First-principles data

Formula  Symmetry  System  experiment  Functional  Remark  Computed electronic band gap [eV]
orthorhombic Cu2InGaTe4  Fmm2, no. 42  -  Cu2InGaTe4 (alloy, I-42d): band gap = 1.27 eV (film, optical absorption)  HSE06  -  0.82
rhombohedral La2Rh3Al  R-3m, no. 166  -  -  PBEsol+SOC  -  0.00
tetragonal ordered InAs0.5P0.5  P4/mmm, no. 123  -  -  HSE06  -  0.00
orthorhombic LiCuAg2Cl4  Pmm2, no. 25  -  -  PBEsol  -  0.77
BaGe2  P6/mmm  -  BaGe2 (orthorhombic, Pnma): band gap = 1.0 eV  HSE06  -  0.00
tetragonal ScRuSn5  P4/mmm, no. 123  -  -  WC  -  0.00
orpiment (arsenious sulfide)  P21/c, no. 14  biaxially strained by -2% in the (010) plane  unstrained As2S3 (monoclinic, P21/c): band gap = 2.5 eV  r²SCAN0  -  3.51
tetragonal HfZrPt2Pd4  P4/mmm, no. 123  biaxially strained by +0.8% in the (110) plane  -  AM05  -  0.00
hexagonal Li3PdGa2Al3  P-62m, no. 189  -  -  r2SCAN  -  0.00
monoclinic PbZrSi2O7  C2, no. 5  -  -  HSE06  -  4.97
trigonal diiron silicide (Fe2Si)  P-3m1, no. 164  biaxially strained by +0.5% in the (0001) plane  -  HSE06  -  0.00
rhombohedral Co4Cu  R-3m, no. 166  -  -  PBEsol  -  0.00
Sr3Sb2O8  R-3m  -1% biaxial strain in the (0001) plane  -  HSE06  -  4.47
tetragonal ZrSnSe2S2  P-4, no. 81  biaxially strained by +1.6% in the (110) plane  -  GLLB-SC  -  2.26
PbPtO4  I41md  -  -  SCAN  -  0.68
monoclinic AgAuBr4  C2/m, no. 12  -  -  HSE06+D3(BJ)  -  1.02
monoclinic In2SSe2  Cc, no. 9  -  -  HSE06  -  1.91
cubic Rb2UBr6  Fm-3m, no. 225  -  -  r2SCAN  doubtful  0.00
trigonal Ga7AlSe5S3  P3m1, no. 156  biaxially strained by +0.75% in the (0001) plane  -  HSE06+D3  -  2.07
trigonal Al5RhPt2  P3m1, no. 156  -  -  PBEsol+DMFT  -  0.00
orthorhombic W2MoCo3  Pmm2, no. 25  -  -  HSE06  -  0.00
Ti3NbCoAl5  P4mm  -3% uniaxial strain along [001]  -  PBEsol  -  0.00
Sr4Pd3Sn  Pmm2  on the lattice of Sr4Ag3Sn  -  LDA  -  0.00
ZnS  P42/mnm  -  ZnS (sphalerite, F-43m): band gap = 3.8 eV (p-type)  HSE06  -  3.44
C6H2I4  P21/c  -  -  LDA  -  2.39
C40 chromium disilicide  P6222, no. 180  [11-20] axis strained uniaxially by +1%  unstrained CrSi2 (C40, P6222): band gap = 0.35 eV (thermal gap, resistivity and Hall effect)  r²SCAN50  -  3.99
monoclinic PdPtBi2O8  P2/m, no. 10  biaxially strained by +1% in the (100) plane, cell otherwise fixed  -  PBEsol  -  0.00
tetragonal AgCa2AlTe4  I-42m, no. 121  -  -  DSH  -  3.01
monoclinic Lu2AlNbO7  Cm, no. 8  biaxially strained by +1.6% in the (001) plane, cell otherwise fixed  -  vdW-DF-cx  -  3.88
rhombohedral InTlCl6  R-3, no. 148  -  -  r2SCAN  -  1.74
monoclinic SrZrSbPO8  Cm, no. 8  -  -  WC  -  3.14
Mg2SnSiN4  I-42m  +1% uniaxial strain along [001], other dimensions held  -  LDA  -  1.34